Q: What does r2SCAN with independent particles and HSE06's gap, at 589 nm give for tetragonal Sn$_{4}$O$_{9}$P$_{2}$ in No. 82?
A: The birefringence at 589 nm (if below the direct band gap) is 0.033 and the index of refraction at λ = 589 nm (if hν is below the direct bandgap) is 2.05.

Q: What does r2SCAN+rVV10 give for LuTe2 in P4/nmm?
A: The ρ$_{calc}$ is 8.56 g/cm3, the decomposition energy (negative if stable) is 111 meV atom⁻¹, the cohesive energy E$_{c}$ is 4.38 eV per atom and the N(E$_{F}$) is 0.15 per eV per atom.

Q: What does G₀W₀@r2SCAN (with r2SCAN's spin-orbit coupling added) give for orthorhombic HgBaTeS in No. 36?
A: The calculated G0W0+SOC direct band gap is 1.57 eV and the calculated E$_{g}$,dir − E$_{g}$ (G0W0+SOC) is 0.00 eV.

Q: What does DFT (r2SCAN) give for hexagonal Li$_{5}$Sb in No. 191?
A: The ρ$_{calc}$ is 2.46 g/cm3, the decomposition energy (negative if stable) is 22 meV atom⁻¹, the cohesive energy E$_{c}$ is 2.21 eV per atom and the N(E$_{F}$) is 0.09 per eV per atom.

Q: What does DFT (r2SCAN) give for orthorhombic Co$_{2}$CrWB$_{2}$ in No. 31?
A: The maximum local moment m$_{max}$ is 1.89 μ_B, the magnetic polarization J is 0.00 T, the absolute DOS spin polarization at E$_{F}$ is 0.0 % and the ferromagnetic stabilization energy relative to the lowest competing magnetic order is -72 meV per magnetic atom.

Task: estimate the DFT (r2SCAN) result for monoclinic Rb$_{3}$GeO$_{3}$ in No. 12.
Answer: formation energy per atom -1.69 eV per atom

Task: estimate the DFT (r2SCAN) result for rhombohedral Pb$_{5}$In$_{2}$Zr$_{2}$C in No. 166.
Answer: formation energy per atom -0.30 eV per atom

Q: What does DFT (r2SCAN) give for hexagonal SnCuNd$_{3}$S$_{7}$ in No. 173?
A: The ion-clamped dielectric constant (r²SCAN) is 7.03.

Q: What does r2SCAN+rVV10 give for tetragonal TaHf$_{2}$Te$_{2}$ in No. 139?
A: The magnetization M is 0.00 Bohr magnetons per atom.

Task: estimate the hybrid DFT (HSE06) result for LiSrN in P42/mmc.
Answer: atomic volume 17.8 Å3/atom

Task: estimate the DFT (r2SCAN) result for monoclinic GaBr$_{2}$O$_{6}$Cl in No. 4.
Answer: calculated minimum direct energy gap 2.80 eV

Q: What does r2SCAN+rVV10 give for tetragonal Rh$_{2}$CsP$_{2}$ in No. 139 (wavelength: 633, thickness: 10)?
A: The chroma C* is 9, the flat-surface absorptance averaged over the solar spectrum is 62 %, the T$_{vis}$ (daylight, 10 nm thick film) is 43 %, the spectral width of the hyperbolic region is 0.26 eV and the 633 nm reflectivity contrast between light polarizations is 2 points.

Q: What does r2SCAN+rVV10 give for orthorhombic AuRbSe in No. 63?
A: The static dielectric constant κ is 7.3.

Q: What does DFT (r2SCAN) give for monoclinic Li$_{3}$N$_{3}$Cl$_{2}$ in No. 12?
A: The ion-clamped dielectric constant is 2.73, the lowest optical phonon frequency is 113 cm⁻¹, the highest zone-centre phonon wavenumber with the longitudinal-optical (LO) correction is 2253 cm⁻¹ and the frequency of Li vibrating in phase with its periodic images is 274 cm⁻¹.

Task: estimate the hybrid DFT (HSE06) result for orthorhombic Ti$_{3}$CaBa$_{2}$O$_{9}$ in No. 38.
Answer: calculated minimum direct energy gap 4.12 eV

Q: What does hybrid DFT (HSE06) give for hexagonal LaCl$_{3}$ in No. 176?
A: The calculated bandgap is 5.77 eV.
Experiment gives it an optical gap of 6.53 eV (10 K, luminescence excitation spectrum).

Q: What does hybrid DFT (HSE06) give for RbCuSe in P63/mmc?
A: The calculated minimum direct energy gap is 1.33 eV.

Task: estimate the DFT (r2SCAN) result for tetragonal VSiAs in No. 139.
Answer: ρ$_{calc}$ 5.87 g/cm3, decomposition energy (negative if stable) 190 meV atom⁻¹, cohesive energy E$_{c}$ 4.35 eV per atom and N(E$_{F}$) 0.44 per eV per atom

Task: estimate the DFT-PBEsol result for cubic AlReNb$_{2}$ in No. 225.
Answer: ρ$_{calc}$ 10.27 g/cm3 and N(E$_{F}$) 1.11 per eV per atom

Q: What does r2SCAN+rVV10 give for triclinic K$_{2}$CsAs$_{7}$P$_{4}$ in No. 2?
A: The ρ$_{calc}$ is 3.41 g/cm3, the decomposition energy (negative if stable) is 31 meV atom⁻¹ and the cohesive energy E$_{c}$ is 3.06 eV per atom.

Q: What does r2SCAN+rVV10 give for CsW2S4 in P-1 (no spin)?
A: The atomic volume is 22.9 Å3/atom.

Q: What does DFT (r2SCAN) give for GaSbO4 in I41md?
A: The ion-clamped dielectric constant (r²SCAN) is 4.04.

Q: What does DFT (r2SCAN) give for monoclinic Ac$_{2}$CaO$_{3}$Te in No. 12?
A: The conduction-band density of states effective mass is 0.99 mₑ, the effective electron mass m$_{n}$* in the direction of lowest mass is 0.54 mₑ, the heaviest principal electron mass is 1.39 mₑ, the energy of the next band above the CBM at the same k-point, relative to the CBM is 0.32 eV, the valence-band DOS effective mass is 2.07 mₑ and the hole effective mass in the lightest direction is 0.21 mₑ.

Task: estimate the DFT (r2SCAN) result for Li2PdGe in Fm-3m.
Answer: pressure derivative of the highest zone-centre vibrational frequency 8.24 cm⁻¹ per GPa, Gruneisen parameter of the highest-frequency Gamma-point phonon 1.33, pressure slope dν/dP of the highest-wavenumber Raman band 8.24 cm⁻¹ per GPa, γ$_{min}$ for Γ-point modes with ω > 50 cm⁻¹ 1.33 and B (hydrostatic compression) 69 GPa